| Compound | Space group | System | Theory | Remark | Result | experimental value |
|---|---|---|---|---|---|---|
| orthorhombic PtSi | Pnma | (010) surface, 7.2 Å film | PBE+rVV10L | - | DOS near E_F (about ±0.2 eV) 0.375 states/eV per atom | - |
| HfZr2CN2 | I4mm, no. 107 | (110) face, 4.6 Å film | PBE | - | mean distance to the closest neighbouring atom 2.211 Å; extent of the slab's atomic coordinates along the surface normal 2.442 Å; minimum interatomic distance 2.121 Å | - |
| bismuth(III) bromide | C2/m, no. 12 | - | r2SCAN+D3(BJ) | - | calculated VBM–CBM gap 3.08 eV | - |
| In2Al5AsSb6 | P1, no. 1 | neutral In monovacancy (site 2 of 2), 28-atom cell, from the pure elements | PET-MAD-S 1.6 (machine-learned potential) | - | defect formation enthalpy ΔH_f 2.74 eV | - |
| Nb4CN3 | Pm-3m, no. 221 | - | rVV10 | - | volume 11.4 Å³ per atom | - |
| Cd2HgTe3 | I-4m2 | (100) surface, 9.4 Å film | PBE | - | CBM depth below vacuum 4.17 eV | - |
| PtNiGe | I-4m2 | (100) surface, 7.7 Å film | PBE | - | work function 4.82 eV | - |
| Hf4N3 | R3m, no. 160 | - | PBE | - | ΔE_f -1.49 eV per atom | - |
| Nb4C3 | R-3m | (11-20) surface, 4.7 Å film | PBEsol | - | mean distance to the closest neighbouring atom 2.065 Å; extent of the slab's atomic coordinates along the surface normal 3.191 Å; minimum interatomic distance 1.991 Å | - |
| MgCdZn2O4 | Cm, no. 8 | - | PBE+D3+U | - | electron effective mass m* 0.20 m_e | - |
| hexagonal Na3Sb | P63/mmc | (10-10) surface, 4.6 Å film | HSE06@PBE | - | CBM depth below vacuum 2.31 eV | Na3Sb (hexagonal, P63/mmc): electron affinity 2.5 eV (n-type) |
| BaSc4Si3 | P4/mmm, no. 123 | Mn-for-Sc substitution, 25% Mn | PBE | - | unit cell dimension a 4.524 Å; lattice parameter c 8.843 Å; avg. dopant–NN distance (9 neighbors) 2.953 Å; lattice volume change on a per-atom basis -5.088 % | - |
| Sc2Zn2AlInO8 | Cm, no. 8 | - | PBEsol | - | density ρ 4.912 g cm⁻³; mean distance to the closest neighbouring atom 1.977 Å; unit cell dimension a 17.52 Å; b-axis lattice constant 3.314 Å; lattice parameter c 5.751 Å; β (conventional cell) 96.70 ° | - |
| TiMoN | I-4m2, no. 119 | C-for-N substitution (next to 2 Mo and 4 Ti), under +0.8% of biaxial strain in the (001) plane, 10% C | RPBE | - | DOS near E_F (about ±0.4 eV) 0.667 states/eV per atom | - |
| Ni4Si3Ge | Pm, no. 6 | - | PET-OMat-S (machine-learned potential) | - | compression modulus 156 GPa | - |
| CoNiPd2Si8 | Pmmm, no. 47 | - | r²SCAN | - | average distance from Pd to its 8 nearest neighbors 2.477 Å | - |
| Pt4Se5STe2 | - | sheet | PBE | doubtful | valence band maximum below the vacuum level 4.39 eV | - |
| Ga3AlO6 | R3, no. 146 | Ge-for-Al substitution, 1 in 4 | PBEsol | - | energy of substitution 5.48 eV | - |
| MgCu2 | Fd-3m, no. 227 | neutral Cu monovacancy, 24-atom cell | SCAN | - | DOS near E_F (about ±0.4 eV) 0.365 states/eV per atom | - |
| RuCuAl | F-43m, no. 216 | (110) face, 6.0 Å film | PBEsol | - | work function 4.51 eV | - |
| NbVO5 | Cm, no. 8 | (010) face, 7.4 Å film | PBEsol | - | CBM depth below vacuum 5.10 eV | - |
| Ti3F6Br4Cl2 | C2/m, no. 12 | - | PBE+D3(BJ) | - | directionally averaged hole effective mass (harmonic mean) 1.510 m_e; largest normal-mode wavenumber at the simulation cell's Brillouin-zone center 586.2 cm⁻¹ | - |
| stishovite (silicon(IV) oxide) | - | (001) face, 5.3 Å film | r²SCAN | - | surface energy 1.01 J/m^2 | SiO2 (amorphous): mean surface energy 0.259 J/m² (296 K, surface enthalpy, dried precipitated silica gel, heat of solution calorimetry) |
| Cs2SnI6 | Fm-3m | (111) surface, 20.9 Å film | r²SCAN | - | valence band maximum below the vacuum level 5.98 eV | Cs2SnI6 (Fm-3m): ionisation energy 5.94 eV (powder, 300 K, UPS) |